First-principles data

Within PET-OMAD-S (machine-learned potential), rhombohedral CsGeI₃ is found to have a volume of 40.7 Å³ per atom. Experimentally, it has a volume of 42.79 Å³/atom (293 K, diffraction).

MgIn2Sn in Cmmm was studied in DFT-PBE, where its volume equals 25.8 Å³ per atom.

Within DFT-PBEsol, CaSO₄ in No. 216 is found to have a volume of 25.4 Å³ per atom. In the lab, CaSO4 (Cmcm) shows a volume of 12.72 Å³/atom (diffraction).

Au₂NaK₅O₂ in No. 139 was studied in DFT-PBE, where its volume equals 27.8 Å³ per atom.

Within PET-MAD-S 1.6 (machine-learned potential), Ga₂In₃P₃As₂ in No. 8 is found to have a volume of 24.5 Å³ per atom.

Within r2SCAN+rVV10, InAlSc₂N₄ in No. 25 is found to have a volume of 11.0 Å³ per atom.

Within SevenNet-l3i5 (machine-learned potential), VHfSi₄ in No. 38 is found to have a volume of 14.8 Å³ per atom.

Within DFT-PBEsol, RhFeSi in No. 189 is found to have a volume of 12.9 Å³ per atom.

Ga₂NiPt in No. 123 was studied in MACE-MPA-0 (machine-learned potential) (remark: doubtful: it relaxed to a cell whose proportions differ from the given one's by over 8%), where its volume equals 13.9 Å³ per atom.

Within DFT-PBE, Zn₃Cd₂MgO₆ in No. 8 is found to have a volume of 13.7 Å³ per atom.

Within PET-MAD-S 1.6 (machine-learned potential), Ca₂SrF₆ in No. 139 is found to have a volume of 14.4 Å³ per atom.

Sn2SeTe in C2/m was studied in DFT-PBEsol, where its volume equals 28.4 Å³ per atom.

Si₂SnGe in No. 115 was studied in GFN1-xTB (tight binding), where its volume equals 24.9 Å³ per atom.

Pb5S4Te in I4/m was studied in PET-OMat-S (machine-learned potential), where its volume equals 28.8 Å³ per atom.

ScNaSTe in No. 160 was studied in DFT-PBE, where its volume equals 24.5 Å³ per atom.

Within DFT-PBEsol, In₂Pd₄Ca₃Sr in No. 1 is found to have a volume of 23.0 Å³ per atom.